1. monoclinic VNb$_2$N$_3$ in Cm, +2% uniaxial strain along [001]: CHGNet 0.3.0 (machine-learned potential) volume per atom 10.4 Å^3/atom
2. YBa2Cu3O7 in Pmmm: PBEsol volume per atom 13.1 Å^3/atom [experiment: volume = 13.28 Å³/atom (diffraction)]
3. lithium formate monohydrate (LiCH$_3$O$_3$), at 2 GPa: r2SCAN+D3(BJ) (remark: doubtful) lattice parameter a 9.787 Å, length of lattice vector b 5.902 Å [experiment: LiCH3O3 (Pna21): a = 9.974, b = 6.41, c = 4.833 Å (single crystal, 110 K, high-resolution single-crystal X-ray diffraction, on the paper's own axes)]
4. cubic AlFe$_3$C in Pm-3m, on the lattice of Ti3AlC: LDA magnetic moment 1.21 μB/atom
5. ScBiSeTe$_2$, sheet, +4.8% uniaxial strain along a shortest lattice vector: PBE E$_{vac}$ − E$_{CBM}$ 4.74 eV
6. hexagonal W$_2$TaN$_3$ in P-62c: MACE-MPA-0 (machine-learned potential) stiffness matrix element C44 135.8 GPa, ν$_H$ 0.334, longitudinal sound speed in the polycrystalline material 6.397 km s⁻¹, transverse sound velocity v$_t$ of the polycrystalline aggregate 3.192 km s⁻¹, elastic-constant Debye temperature T$_D$ 492.4 K
7. orthorhombic TiHfSn$_2$O$_6$ in Amm2: r²SCAN volume per atom 13.4 Å^3/atom
8. orthorhombic Ru$_7$Nb$_5$WTi in Amm2: PET-OMat-S (machine-learned potential) volume per atom 15.9 Å^3/atom
9. cubic calcium chloride in Fm-3m: GW (G₀W₀@PBE) calculated lowest direct band-gap energy E$_{dir}$ 7.835 eV [experiment: CaCl2 (Pnnm): band gap = 10.5 eV (single crystal, XPS and quantum yield)]
10. cubic AlCuNi in F-43m: PBEsol near-Fermi-level density of states (DOS, window half-width ≈ 0.2 eV) 0.539 states/eV per atom, mean carrier speed at the Fermi energy 7.100 10⁵ m/s
11. rhombohedral FeRuTi$_2$O$_6$ in R3: AM05 volume per atom 10.2 Å^3/atom
12. tetragonal Co$_2$CuAuAs$_2$ in P-4m2: PBE near-Fermi-level density of states (DOS, window half-width ≈ 0.2 eV) 0.822 states/eV per atom
13. orthorhombic CuCa$_2$ in Pnma: PBE+D3(BJ) volume per atom 29.7 Å^3/atom
14. trigonal InTaCSn in P3m1, at 0.5 GPa: PBE lattice parameter a 3.422 Å, unit cell dimension c 8.055 Å, D$_{calc}$ 8.668 g cm⁻³, nearest-neighbor distance averaged over all atoms 2.225 Å, average distance from the Ta site to the atoms in its nearest-neighbour shell 1.918 Å
15. monoclinic Mg$_4$Se$_3$Te in Cm: PBEsol D$_{calc}$ 3.444 g cm⁻³, nearest-neighbor distance averaged over all atoms 2.597 Å, lattice parameter a 15.74 Å, length of lattice vector b 4.308 Å, unit cell dimension c 7.445 Å, β (conventional cell) 118.1 degrees
16. Li3VTe4 in Pm-3m: PET-OMat-S (machine-learned potential) volume per atom 26.7 Å^3/atom